| crystal | space group | system | expt. | theory | remark | result |
|---|---|---|---|---|---|---|
| LaRu2Cd2B | P4/mmm, no. 123 | (001) in-plane biaxial strain of +4.5% | - | DFT-PBEsol | - | volume 19 A^3/atom |
| TaZnB4 | Pmmm | - | - | DFT-PBE | - | N(E_F) 0.182 states/eV per atom; G_VRH 124.4 GPa; VRH Young's modulus 317.7 GPa |
| WGe | P-6m2 | - | - | DFT-r2SCAN | - | electronic DOS in a window of about ±0.2 eV centered on the Fermi energy 0.271 states/eV per atom; average v_F 5.136 10⁵ m/s; G_VRH 112.0 GPa; VRH Young's modulus 285.6 GPa; c11 284.2 GPa; c12 125.1 GPa |
| HfReS2Se2 | - | sheet | - | DFT (LDA) | doubtful | WF 5.9 eV |
| LiV2O4 | P2/m, no. 10 | - | LiV2O4 (Fd-3m): volume 10.00 Å³/atom (295 K, diffraction) | vdW-DF | - | volume 11 A^3/atom |
| SiIn | F-43m, no. 216 | - | - | DFT-PBEsol | - | volume 27 A^3/atom |
| cubic perovskite EuTiO3 | - | under biaxial strain of +2.4% in the (110) plane, other dimensions fixed | - | DFT-PBEsol | - | average nearest-neighbor distance 2.123 Å; smallest first-neighbour distance of titanium 1.963 Å; d_max from Ti to its first coordination shell 1.986 Å |
| YNbO4 | P21, no. 4 | (001) in-plane biaxial strain of -2% | - | rev-vdW-DF2 | - | hole effective mass m_h* harmonically averaged over directions 1.701 m_0 |
| HfW2S3Se3 | - | two-dimensional crystal, biaxial in-plane strain ε = +1.5% | - | SevenNet-0 (machine-learned potential) | without LO-TO splitting | maximum zone-center phonon frequency (no LO-TO splitting) 358 cm-1 |
| Mg2Hg2SeTe3 | Pm, no. 6 | - | - | SevenNet-0 (machine-learned potential) | - | G_VRH 10.61 GPa; VRH Young's modulus 29.03 GPa |
| Ba2CaMoO6 | Fm-3m, no. 225 | P = 3 GPa | Ba2CaMoO6 (Fm-3m) at ambient pressure: a = 8.376 Å | DFT-PBEsol | - | lattice parameter along the a axis 8.272 Å; volumetric mass density 5.946 g/cc; average nearest-neighbor distance 2.144 Å; average nearest-neighbor distance at the 6-coordinate Mo site 1.908 Å |
| WMo2ReS8 | Pmm2, no. 25 | - | - | optB88-vdW | - | electronic DOS in a window of about ±0.4 eV centered on the Fermi energy 0.246 states/eV per atom |
| ordered Sn0.5625Si0.4375 | Cm, no. 8 | - | - | DFT-PBEsol | - | volume 28 A^3/atom |
| ordered MoSe1.75Te0.25 | Pm, no. 6 | under biaxial strain of +4.5% in the (001) plane, other dimensions fixed | - | GFN1-xTB (tight binding) | doubtful: it relaxed to a cell whose proportions differ from the given one's by over 8% | electron effective mass m* 0.96 m_0 |
| SnZnS2 | - | two-dimensional crystal, keeping the SnZnSe2 lattice | - | DFT-PBEsol | - | electron effective mass m* 0.18 m_0 |
| Ga2AlN3 | P3m1 | P3m1 order with 17% unlike pairs | - | DFT-PBE | doubtful: it includes the strain energy of another functional's geometry | E_f -0.8 eV per atom |
| anatase-type SnO2 | I41/amd, no. 141 | (001) in-plane biaxial strain of +1.2% | unstrained SnO2 (P42/mnm): band gap 3.59 eV | revPBE+D3(BJ) | - | calculated minimum direct band gap 1.861 eV |
| SnPbGe2 | P-4m2, no. 115 | +1.5% strain applied along the [100] axis | - | MACE-MPA-0 (machine-learned potential) | - | E(ε) − E(0) 0.862 meV per atom; applied uniaxial stress (σ > 0 for tension) 0.596 GPa |
| ordered WS1.5Se0.5 | - | two-dimensional crystal | - | DFT-PBEsol | doubtful | electron affinity χ 3.9 eV |
| dyscrasite (Ag3Sb) | Pmm2, no. 25 | - | density 9.74 g/cm³ (dyscrasite), a = 2.979, b = 4.813, c = 5.215 Å (diffraction, on the paper's own axes) | DFT-PBEsol | - | volumetric mass density 9.815 g/cc; average nearest-neighbor distance 2.901 Å; lattice parameter along the a axis 3.147 Å; b-axis length 4.694 Å; unit-cell edge length c 5.101 Å; shortest interatomic distance involving Ag 2.884 Å |
| ScNbGe2 | Pmn21, no. 31 | - | - | DFT-PBE | doubtful | electronic DOS in a window of about ±0.2 eV centered on the Fermi energy 0.269 states/eV per atom |
| ordered Sn0.25Si0.75O2 | P3, no. 143 | P = 1.5 GPa | - | rigid-ion Morse (force field) | - | volume 18 A^3/atom |
| thiospinel CuIr2S4 | Fd-3m, no. 227 | under biaxial strain of -4.5% in the (001) plane, other dimensions fixed | - | DFT-PBEsol | doubtful | electronic DOS in a window of about ±0.4 eV centered on the Fermi energy 0.443 states/eV per atom |
| B1 KF | - | - | longitudinal speed of sound 4.618 km/s (rock salt, 295 K, Hill average of single-crystal constants, ultrasonic pulse), transverse speed of sound 2.549 km/s (rock salt, 300 K, Hill average of single-crystal constants, ultrasonic pulse), Debye temperature 335 K | DFT (LDA) | - | isotropic aggregate V_P 5.101 km/s; aggregate shear-wave velocity V_S 2.752 km/s; Debye temperature from elastic wave velocities 355.1 K |
| Al2NAs | P3m1, no. 156 | - | - | PBE+D4 | - | calculated energy band gap 0.0 eV |
| ordered Sn0.5Si0.5O2 | Ima2, no. 46 | - | - | rigid-ion Morse (force field) | - | volume 25 A^3/atom |
| Ti5Mn2Os21 | P-3m1, no. 164 | - | - | DFT-PBE | - | maximum site-projected spin moment 0.470 Bohr magnetons |
| Ca2SbPO6 | Fm-3m, no. 225 | - | - | MACE-MPA-0 (machine-learned potential) | - | volume 12 A^3/atom |
| BaCuSnO4 | I4mm, no. 107 | - | - | WC | doubtful: it includes the strain energy of another functional's geometry | E_f -1.4 eV per atom |
| SbI2 | - | two-dimensional crystal | - | DFT-PBE | - | electronic DOS in a window of about ±0.2 eV centered on the Fermi energy 0.541 states/eV per atom |
| HfZr2TiN4 | Cccm, no. 66 | - | - | DFT-PBEsol | - | E_f -1.9 eV per atom |
| ordered Ta0.75Nb0.25S2 | - | two-dimensional crystal, biaxial in-plane strain ε = +1% | - | DFT-r2SCAN | - | electronic DOS in a window of about ±0.2 eV centered on the Fermi energy 0.598 states/eV per atom; E(ε) − E(0) 3.410 meV per atom; average in-plane stress (tensile positive) 1.652 N/m |